Within DFT-r2SCAN, Co2TaN3 (Cmc2_1, No. 36) is found to have an average volume per atom of 12 Å³ per atom.
L10 CoNi was studied in DFT-r2SCAN, where its average volume per atom equals 11 Å³ per atom.
Within DFT-HSE06, CaCu2O4 (I4_1/a, No. 88) is found to have an average volume per atom of 11 Å³ per atom.
Within DFT-r2SCAN, Tl4V2O7 (P-3m1, No. 164) is found to have an average volume per atom of 18 Å³ per atom. In experiments on it, the volume is 18.17 Å³/atom (293 K, diffraction).
Within r2SCAN+rVV10, NaIn7Sb7 (P-3m1, No. 164) is found to have an average volume per atom of 34 Å³ per atom.
Ca2BiI (R-3m, No. 166) was studied in r2SCAN+rVV10, where its average volume per atom equals 35 Å³ per atom.
Ti2ZnN (P-3m1, No. 164) was studied in revTPSS, where its average volume per atom equals 13 Å³ per atom.
Pt2Cu (C2/m, No. 12) was studied in r2SCAN+rVV10, where its average volume per atom equals 14 Å³ per atom.